At the PBE+D3(BJ) level, rhombohedral GaAlO₃ (R3m, rhombohedral) (-2% uniaxial strain along [1-100]) shows a strain energy of 2.334 meV/atom and a uniaxial tensile stress (negative in compression) of -3.701 GPa. According to PBE+D3, Mg2CdZn2S5 (R3m) (remark: doubtful: it includes the strain energy of another functional's geometry) has a formation energy from the elements of -1.07 eV atom⁻¹. At the PET-MAD-S 1.6 (machine-learned potential) level, B2 ScAg (Pm-3m) shows a volume of 20.0 Å³/atom. In the lab, it shows a volume of 19.86 Å³/atom (diffraction). According to PBEsol, rhombohedral CaMgOS (R3m, rhombohedral) has a formation energy from the elements of -2.19 eV atom⁻¹. According to PET-MAD-S 1.6 (machine-learned potential), cubic LiIrIn₂ (Fm-3m, cubic) has a G_VRH of 42.49 GPa, an isotropic Young's modulus in the Voigt–Reuss–Hill (VRH) scheme of 112.7 GPa, an elastic constant C11 of 129.9 GPa, an elastic constant C12 of 96.88 GPa, an elastic constant C44 of 78.37 GPa and a Poisson's ratio (Voigt–Reuss–Hill average) of 0.326. At the LDA level, Fe6Ga2C (P4/mmm) shows a density of states within about 0.2 eV of the Fermi energy of 0.796 states/eV per atom, a spin polarization P close to the Fermi level of -62.06 % and a maximum local spin moment of 2.240 μ_B. According to MACE-MPA-0 (machine-learned potential), high-temperature clinoenstatite (MgSiO3) (C2/c) has a volume of 10.5 Å³/atom. As measured, MgSiO3 (Pbca) has a volume of 10.39 Å³/atom (diffraction). According to PBE, hexagonal Be₄TaCr (P6₃/mmc, hexagonal) has a formation energy from the elements of -0.19 eV atom⁻¹.